Formula & Symmetry & System & experiment & Functional & Remark & Highest phonon wavenumber at q = 0 (without LO–TO splitting) [cm⁻¹] \\
\hline
monoclinic Cu₂S₃Si & - & under +1.8% shear between [010] and [100] & - & MACE-MPA-0 (machine-learned potential) & without LO-TO splitting & 512 \\
Pb₃Si (lead silicide) & Pmma, #51 & - & - & DFT-PBEsol & without LO-TO splitting & 269 \\
TaPt₅ intermetallic & Cmmm, #65 & - & - & DFT-HSE06 & without LO-TO splitting & 182 \\
Sr₂Bi₂O₇ (strontium bismuth oxide) & Imma, #74 & - & - & DFT-HSE06 & without LO-TO splitting & 714 \\
FeB-type hafnium monosilicide & Pnma, #62 & under +2.25% shear between [010] and [100] & - & DFT-r2SCAN & without LO-TO splitting & 412 \\
ZrAuIn intermetallic & F4̄3m, #216 & - & - & DFT-PBEsol & without LO-TO splitting & 177 \\
AgBa₂CuF₂Te₂ & P4̄m2, #115 & - & - & SevenNet-l3i5 (machine-learned potential) & without LO-TO splitting & 228 \\
stannite-type CuInMn₂Se₄ & - & -1.5% biaxial strain parallel to (001) & - & DFT-r2SCAN & without LO-TO splitting & 231 \\
Ti₃CuAl₂ intermetallic & P3m1, #156 & - & - & DFT-PBEsol & without LO-TO splitting & 344 \\
Ag2ZnGeSe4 & I-42m & - & - & PET-OMat-S (machine-learned potential) & without LO-TO splitting & 252 \\
Ge7C9 & P3m1 & - & - & PET-OMat-S (machine-learned potential) & without LO-TO splitting & 934 \\
tetradymite-type Sb₂SeTe₂ & - & - & highest zone-centre phonon 168 cm⁻¹ (rhombohedral tetradymite-type, 300 K, polarised micro-Raman) & PET-OMAD-S+D3(BJ) (machine-learned potential) & without LO-TO splitting & 176 \\